Calculated properties

[r²SCAN] Zr2Ge (P31m): lattice constant a = 7.448 Å, lattice constant c = 3.811 Å
[GGA-PBEsol] La3Ga3Al (P-1), Sr substituting for La (next to 4 Al and 7 Ga), 1 in 12: lattice constant a = 4.583 Å, lattice constant b = 5.998 Å, lattice constant c = 13.80 Å, mean distance from the doped site to its 11 nearest neighbours = 3.292 Å, change in volume per atom = 1.121 %
[r²SCAN] Sr2CaPt7Si2 (C2/m): lattice constant a = 9.709 Å, lattice constant b = 5.609 Å, lattice constant c = 8.856 Å
[r²SCAN] Sc6ZnSe5 (#12): lattice constant a = 6.704 Å, lattice constant b = 11.60 Å, lattice constant c = 6.697 Å, density = 4.938 g/cm³, mean distance to the nearest neighbour = 2.676 Å, β of the conventional cell = 109.5 °
[r²SCAN] ordered W0.875Mo0.125N (#3): lattice constant a = 5.696 Å, lattice constant b = 4.941 Å, lattice constant c = 6.450 Å
[r²SCAN] TiNb2N3 (#187), H_N (site 2 of 3), 16.7% H: lattice constant a = 2.981 Å, lattice constant c = 15.93 Å, mean distance from the doped site to its 6 nearest neighbours = 2.125 Å, change in volume per atom = -0.806 %
[r²SCAN] Zn3Mo2O9 (#11), W_Mo (site 1 of 2), 1 in 4: lattice constant a = 7.759 Å, lattice constant b = 7.110 Å, lattice constant c = 8.359 Å, mean distance from the doped site to its 4 nearest neighbours = 1.776 Å, change in volume per atom = 0.095 %
[GGA-PBEsol] yttrium fluoroselenide (#62): lattice constant a = 11.36 Å, lattice constant b = 4.046 Å, lattice constant c = 5.555 Å [observed: a = 9.912, b = 4.08, c = 6.314 Å (diffraction, on the paper's own axes)]
[r²SCAN] Ca2PtSi (#160): lattice constant a = 4.172 Å, lattice constant c = 22.83 Å
[r²SCAN] Y2Cu6Al (#164): lattice constant a = 5.427 Å, lattice constant c = 5.620 Å
[r²SCAN+D3(BJ)] TaSn3S8 (#12): lattice constant a = 13.37 Å, lattice constant b = 3.578 Å, lattice constant c = 12.85 Å
[r²SCAN] Au5Zn2Al2 (#12): lattice constant a = 13.21 Å, lattice constant b = 4.383 Å, lattice constant c = 5.399 Å, density = 12.93 g/cm³, mean distance to the nearest neighbour = 2.659 Å, β of the conventional cell = 105.9 °
[r²SCAN] ordered In0.5Ga0.5P (#1), Ru_Ga (site 1 of 2), 1 in 8: lattice constant a = 4.028 Å, lattice constant b = 6.901 Å, lattice constant c = 6.929 Å, mean distance from the doped site to its 4 nearest neighbours = 2.288 Å, change in volume per atom = -0.572 %
[GGA-PBEsol] ζ′-Au5Sn: lattice constant a = 5.080 Å, lattice constant c = 14.40 Å [observed: a = 5.092, c = 14.333 Å (diffraction)]
[r²SCAN] TaNb6In (#200), Ge_In, 1 in 4: lattice constant a = 5.271 Å, mean distance from the doped site to its 12 nearest neighbours = 2.907 Å, change in volume per atom = -1.036 %
[r²SCAN] CdAl2Te4 (P-42m), Ge substituting for Al, 1 in 8: lattice constant a = 6.032 Å, lattice constant c = 6.368 Å, mean distance from the doped site to its 4 nearest neighbours = 2.772 Å, change in volume per atom = 0.617 %
[r²SCAN] ScZr4 (#12): lattice constant a = 10.17 Å, lattice constant b = 4.516 Å, lattice constant c = 7.199 Å
[r²SCAN] Sr2CuGe2 (#12): lattice constant a = 11.53 Å, lattice constant b = 4.399 Å, lattice constant c = 11.15 Å, density = 5.031 g/cm³, mean distance to the nearest neighbour = 2.783 Å, β of the conventional cell = 116.3 °
[r²SCAN] In6GaP4As3 (#8), Ge_As (next to 4 In), 1 in 9: lattice constant a = 7.249 Å, lattice constant b = 4.184 Å, lattice constant c = 24.22 Å, mean distance from the doped site to its 4 nearest neighbours = 2.594 Å, change in volume per atom = 0.043 %
[r²SCAN+rVV10] HfSn4S3Se7 (#156): lattice constant a = 3.761 Å, lattice constant c = 30.72 Å
[rev-vdW-DF2] Hf3VTe8 (#166): lattice constant a = 7.656 Å, lattice constant c = 20.85 Å, density = 7.564 g/cm³, mean distance to the nearest neighbour = 2.806 Å, mean spacing of the layers = 6.951 Å
[r²SCAN] SnSSe (#160), Sb_Se (site 2 of 2), 1 in 8: lattice constant a = 7.554 Å, lattice constant c = 18.86 Å, mean distance from the doped site to its 3 nearest neighbours = 2.951 Å, change in volume per atom = 0.809 %
[r²SCAN+rVV10] Sn2BiTaO6 (#146), Ga_Sn (site 2 of 2), 1 in 8: lattice constant a = 5.530 Å, lattice constant c = 19.35 Å, mean distance from the doped site to its 3 nearest neighbours = 1.925 Å, change in volume per atom = -3.239 %
[r²SCAN] MgGa5AlN2P5 (#1), close pair: lattice constant a = 6.323 Å, lattice constant b = 7.110 Å, lattice constant c = 12.01 Å, shortest distance between the two Mg atoms = 3.571 Å